{"formula": "GaPd₂Ti₂Sb", "sg": "Ama2, orthorhombic", "case": "at 2.5 GPa", "xc": "HSE06", "calculated band gap [eV]": 0.89}
{"formula": "C₂H₈N₂", "sg": "P2₁/c, monoclinic", "case": "at 1 GPa", "xc": "HSE06+D3", "lattice constant a [Å]": 4.883, "lattice constant b [Å]": 4.968, "lattice constant c [Å]": 6.938, "density [g/cm³]": 1.262, "mean distance to the nearest neighbour [Å]": 1.055, "shortest distance from C to its first shell of neighbours [Å]": 1.093, "expt.": "C2H8N2 (P21/c): a = 5.065, b = 7.181, c = 5.508 Å (224 K, X-ray diffraction, on the paper's own axes)"}
{"formula": "PbInScI₆", "sg": "P312, trigonal", "xc": "PBEsol", "elastic constant C13 [GPa]": 10.67, "elastic constant C33 [GPa]": 15.89, "elastic constant C44 [GPa]": 6.74, "Poisson's ratio (Hill average)": 0.358, "longitudinal speed of sound in a polycrystal [km/s]": 2.074, "transverse speed of sound in a polycrystal [km/s]": 0.976}
{"formula": "PbMn₃", "sg": "P6₃/mmc, hexagonal", "case": "at 2 GPa", "xc": "LDA", "net magnetic moment [μB/atom]": 2.44}